Al$_{2}$InGaO$_{6}$ (aluminum indium gallium oxide) [P-6m2, No. 187], lattice fixed to that of Sc$_{2}$InGaO$_{6}$ by DFT-PBEsol → calculated lowest direct band-gap energy E$_{dir}$ 1.490 eV
MgSnO$_{2}$ (magnesium tin oxide) [P2$_{1}$/m, No. 11], under +1.2% shear between [001] and [010] by HSE06@PBE → calculated lowest direct band-gap energy E$_{dir}$ 3.157 eV
MgCdSn2O6 [R3], +2% biaxial strain in the (0001) plane by GW (G0W0 from PBE) → calculated lowest direct band-gap energy E$_{dir}$ 2.726 eV
cubic BaZrO$_{3}$ by HSE06@PBE → calculated lowest direct band-gap energy E$_{dir}$ 5.280 eV; vs experimental value: smallest direct gap 5.3 eV (cubic perovskite, Gamma-Gamma)
BaSrHfPbO$_{6}$ [Pmmm, No. 47], lattice fixed to that of BaSrHfTiO$_{6}$ by DFT-PBE → calculated lowest direct band-gap energy E$_{dir}$ 2.778 eV
CdZnTe2 [P-4m2], +2.4% biaxial strain in the (110) plane by GW (G0W0 from PBE) → calculated lowest direct band-gap energy E$_{dir}$ 1.450 eV
PbAs2O6 [P-31m], at 5 GPa by hybrid DFT (HSE06) → calculated lowest direct band-gap energy E$_{dir}$ 4.080 eV
In2SeS, sheet by hybrid DFT (HSE06) → calculated lowest direct band-gap energy E$_{dir}$ 2.753 eV
TiSi$_{2}$O$_{6}$ [C222, No. 21] by LDA+U → calculated lowest direct band-gap energy E$_{dir}$ 4.482 eV
InScS$_{3}$ (indium scandium sulfide), two-dimensional crystal by HSEsol → calculated lowest direct band-gap energy E$_{dir}$ 1.660 eV
CsLi$_{3}$S$_{2}$ (cesium lithium sulfide) [P-3m1, No. 164], +1% (0001) biaxial strain by HSE06@PBE → calculated lowest direct band-gap energy E$_{dir}$ 3.805 eV
ScPdSb (scandium palladium antimonide) [F-43m, No. 216], lattice fixed to that of ScNiSb by DFT-PBE → calculated lowest direct band-gap energy E$_{dir}$ 1.421 eV
LiZnN (lithium zinc nitride) [F-43m, No. 216] by vdW-DF-C09 → calculated lowest direct band-gap energy E$_{dir}$ 0.602 eV; vs experimental value: band gap 1.98 eV (photoacoustic spectroscopy)
Hf$_{2}$ZrSnO$_{8}$ (hafnium zirconium tin oxide) [Cmmm, No. 65], at 3 gigapascals by HSE06@PBE → calculated lowest direct band-gap energy E$_{dir}$ 4.619 eV
CdI2-type HfS$_{2}$, -2.4% (0001) biaxial strain by GW (G0W0 from PBE) → calculated lowest direct band-gap energy E$_{dir}$ 2.621 eV
HfSi2O6 [C222], +5.4% shear strain between [100] and [010] by DFT (LDA) → calculated lowest direct band-gap energy E$_{dir}$ 5.006 eV